First-principles data

formula  space group  system  functional  result  measured
zinc-blende AlP  F-43m  Ge substituting for P, 1 in 16  mBJ  calculated widest gap in the density of states around E_F 1.945 eV; calculated ε(lowest unoccupied) − ε(highest occupied) 0.000 eV  undoped AlP (F-43m): band gap 2.45 eV (300 K, indirect absorption edge)
triclinic Ga6PAs3Sb2  P1  neutral Va_Ga center (next to 1 As, 2 P and 1 Sb), 24-atom cell, chemical potentials of the pure elements  PET-OMat-S (machine-learned potential)  defect formation energy 2.65 eV  -
HfZrSi2  -  (001) film, about 12 Å thick (on the ordered crystal's own axes)  PBE  mean density of states in a window of roughly ±0.2 eV centred on E_F 0.598 states/eV per atom  -
(11-20)-oriented rhombohedral Zr2CN surface  R-3m  film thickness 4.9 Å  PET-OMat-S (machine-learned potential)  surface formation energy 2.95 J m⁻²  -
(001)-oriented orthorhombic CoFe surface  Imma  film thickness 16.1 Å  PBE  surface formation energy 2.25 J m⁻²  -
CdZnP2S6  C2  -  PET-OMat-S+D3(BJ) (machine-learned potential)  formation energy -0.52 eV/atom  -
(100)-oriented tetragonal Ge surface  I4/mmm  10.3 Å thick hydrogen-passivated film  AM05  calculated energy band gap 0.95 eV  -
Ta2O5  -  film with its surfaces parallel to the (010) planes, thickness ~13 Å, Se replacing the outermost O atoms  PBE  mean density of states in a window of roughly ±0.2 eV centred on E_F 0.376 states/eV per atom  -